Simulation summary

Task: estimate the PET-OMat-S (machine-learned potential) result for NdCo2B2 (I4/mmm).
Answer: volume 13 Å³ per atom
In experiments on NdCo2B2 (P-1), the volume is 12.69 Å³/atom (300 K, diffraction).

Q: What does HSE06 give for PtSeO4 (Cmcm)?
A: The volume is 12 Å³ per atom.

Q: What does SG4 give for RhRu6 (C2/m)?
A: The volume is 13 Å³ per atom.

Q: What does r²SCAN give for Cd2Hg2ZnSe4S (Cm)?
A: The volume is 27 Å³ per atom.

Q: What does vdW-DF3-opt2 give for CsHBr2 (I4/mcm)?
A: The volume is 33 Å³ per atom.

Q: What does PET-OMat-S (machine-learned potential) give for Ti5Sb (Cmmm)?
A: The volume is 18 Å³ per atom.

Q: What does PBEsol give for CeTiGe (I4/mmm)?
A: The volume is 21 Å³ per atom.

Task: estimate the r²SCAN+rVV10 result for Hf2Ti2NiPd (Pmn21).
Answer: volume 17 Å³ per atom

Q: What does PBEsol give for AgZnVO4 (I-4)?
A: The volume is 15 Å³ per atom.

Task: estimate the r²SCAN result for BaSr3SnS5 (Cm).
Answer: volume 28 Å³ per atom

Q: What does PET-MAD-S 1.6+D3(BJ) (machine-learned potential) give for Cs3Ag3As2 (R-3m)?
A: The volume is 32 Å³ per atom.

Task: estimate the r²SCAN result for Sc3Pt2Ga3 (P-62m).
Answer: volume 18 Å³ per atom

Q: What does r²SCAN give for KTlCl4 (I41/a)?
A: The volume is 31 Å³ per atom.
Experiment gives KTlCl4 (I41/a) a volume of 30.33 Å³/atom (diffraction).

Task: estimate the HSE06+D3 result for Al2SnBr6 (R3).
Answer: volume 35 Å³ per atom

Task: estimate the BEEF-vdW result for rock-salt stannous telluride.
Answer: volume 34 Å³ per atom
Measurements on it find a volume of 31.45 Å³/atom (diffraction).

Q: What does PBEsol give for Pd5Zn2Si (Pbam)?
A: The volume is 14 Å³ per atom.

Q: What does r²SCAN give for RbSeS2 (P1) (remark: doubtful: it relaxed to a cell whose proportions differ from the given one's by over 8%)?
A: The volume is 32 Å³ per atom.

Q: What does PBEsol give for LaY2ScIn4 (R-3m)?
A: The volume is 26 Å³ per atom.

Task: estimate the r²SCAN result for Ba2SrPd (Immm).
Answer: volume 49 Å³ per atom

Q: What does PET-OMAD-S (machine-learned potential) give for Cd4SSeTe2 (Pmmm)?
A: The volume is 24 Å³ per atom.

Task: estimate the rev-vdW-DF2 result for MgGeO3 (magnesium metagermanate) (P21/m).
Answer: volume 12 Å³ per atom
In the lab, MgGeO3 (C2/c) shows a volume of 10.88 Å³/atom (293 K, diffraction).

Q: What does BEEF-vdW give for Sb2SSe2 (Cm)?
A: The volume is 29 Å³ per atom.

Q: What does PBEsol give for MgCd2Hg2Te5 (Imm2)?
A: The volume is 34 Å³ per atom.

Q: What does r²SCAN give for InGa2N2As (P3m1)?
A: The volume is 16 Å³ per atom.

Task: estimate the r²SCAN+D3(BJ) result for InGaAl4Se6 (Cm).
Answer: volume 26 Å³ per atom

Q: What does PET-OMat-S+D3(BJ) (machine-learned potential) give for TiSnS3Se (Pm)?
A: The volume is 21 Å³ per atom.

Task: estimate the SevenNet-0 (machine-learned potential) result for ZrTi3N4 (I4/mmm).
Answer: volume 10 Å³ per atom

Q: What does MACE-MPA-0 (machine-learned potential) give for Ba4SbTe2Cl (I4/mmm)?
A: The volume is 43 Å³ per atom.

Q: What does PBEsol give for Zn2CdHgTe3Se (Cm)?
A: The volume is 30 Å³ per atom.

Task: estimate the PBEsol result for Zr4MnRh3 (P4/mmm).
Answer: volume 17 Å³ per atom

Task: estimate the MACE-MPA-0 (machine-learned potential) result for Sc2ZrIn (I4/mmm).
Answer: volume 23 Å³ per atom

Task: estimate the MACE-MPA-0 (machine-learned potential) result for TaTeSe3 (Ama2).
Answer: volume 25 Å³ per atom